How well do first-principles methods describe Nd6N3S4Br (Pnma)?

Volume
- calculated, r2SCAN: 22.61 Å³/atom
- measured: 22.10 Å³/atom (diffraction)